DFT results

Ti2Ta2NbIr5 intermetallic in P4/mmm, no. 123 by PBEsol -> volume per atom 15.2 A^3/atom
Zr3GeSi2N8 in Pm, no. 6 by PBEsol -> volume per atom 13.4 A^3/atom
scandium aluminum oxide ScAl3O6 in P-3m1, no. 164, P = 8 GPa by PBE -> volume per atom 9.6 A^3/atom
YScGa4N6 in Cm, +1.6% biaxial strain in the (100) plane by PBEsol -> volume per atom 12.9 A^3/atom
RuAsN in Pmn21, no. 31 by PET-OMat-S (machine-learned potential) -> volume per atom 12.8 A^3/atom
zinc-blende hafnium mononitride by vdW-DF-cx -> volume per atom 14.5 A^3/atom [measured: HfN (Fm-3m): volume 11.53 Å³/atom (diffraction)]
lead zirconium nitride PbZrN2 in P3m1, no. 156, P = 4.5 GPa by PBE+D3(BJ) -> volume per atom 18.0 A^3/atom
Sr2MgWO6 in I4/m by r2SCAN -> volume per atom 12.4 A^3/atom